Simulation summary

* HfRu₂Y (P4/mmm): r²SCAN bulk elastic modulus 158 GPa
* CuMg₆Ni₁₁O₁₈ (P1): r2SCAN+U bulk elastic modulus 194 GPa
* AgCsHg₂Si₂Te₆ (P1̄): r2SCAN+rVV10 bulk elastic modulus 15 GPa
* AlO₆Ti₃ (R3̄): r²SCAN bulk elastic modulus 195 GPa
* N₃NiTh₂ (Immm): r2SCAN+rVV10 bulk elastic modulus 210 GPa
* C₆₂Y₁₃ (P1̄): PBEsol bulk elastic modulus 121 GPa
* BeCdTe₄Zn₂ (P4̄2m): r2SCAN+rVV10 bulk elastic modulus 51 GPa
* magnesium sulfide (MgS) (Cm): r²SCAN bulk elastic modulus 73 GPa; vs experiment: MgS (Fm-3m): bulk modulus = 78.9 GPa (powder, high-pressure equation of state)
* Al₂AsIr₅NaZn₂ (P4/nmm): r²SCAN bulk elastic modulus 113 GPa
* Bi₃Cl₇S (P3m1): r2SCAN+D4 bulk elastic modulus 14 GPa
* AgBi2Te4 (R-3m): r2SCAN+rVV10 bulk elastic modulus 41 GPa
* CsNa2CaPt6B2 (P6/mmm): r²SCAN bulk elastic modulus 89 GPa
* Au₃N₄Ti₆ (P3m1): r²SCAN bulk elastic modulus 192 GPa
* SrScHf2N4 (C2/m): r²SCAN bulk elastic modulus 188 GPa
* Th4Ge3Bi (Pm-3m): r2SCAN+rVV10 bulk elastic modulus 90 GPa
* Ba₄CrGeS₈ (Pmc2₁): r²SCAN bulk elastic modulus 36 GPa
* Ca2C3 (C2/m): r2SCAN+rVV10 bulk elastic modulus 88 GPa; vs experiment: bulk modulus = 84 GPa (monoclinic C2/m, synchrotron powder XRD on decompression)
* NaSr4GdAg6(AsO4)6 (P-1): r²SCAN bulk elastic modulus 77 GPa
* Ca₂H₂O₂PtS₂ (C2/m): r²SCAN bulk elastic modulus 50 GPa
* Ag₂Au₃Rb (P6/mmm): r²SCAN bulk elastic modulus 77 GPa
* Fe4Pt5 (I4/mmm): r²SCAN bulk elastic modulus 211 GPa
* InLiN (P6̄m2): r²SCAN bulk elastic modulus 79 GPa
* Al₂BeGeN₄ (I4̄2m): r²SCAN bulk elastic modulus 208 GPa
* GaMg₂O₆Sb (R3): r2SCAN+rVV10 bulk elastic modulus 188 GPa
* Ta3Cr2Si3B (P63/mcm): r²SCAN bulk elastic modulus 198 GPa
* BaCuN (C2/c): r²SCAN bulk elastic modulus 58 GPa
* C₃Sc₂Zr₂ (C2/m): r²SCAN bulk elastic modulus 146 GPa
* Cu3MoAsSe3 (Pma2): r²SCAN bulk elastic modulus 43 GPa
* NiPd₂Tc₃ (P6₃/mmc): r²SCAN bulk elastic modulus 252 GPa
* In8Al4SbAs11 (Pm): r2SCAN+rVV10 bulk elastic modulus 64 GPa
* HgRaTe₂ (I4/mcm): r2SCAN+rVV10 bulk elastic modulus 36 GPa
* monoclinic gallium telluride (C2/m): r2SCAN+D4 bulk elastic modulus 22 GPa; vs experiment: bulk modulus = 30 GPa (lattice constants under pressure)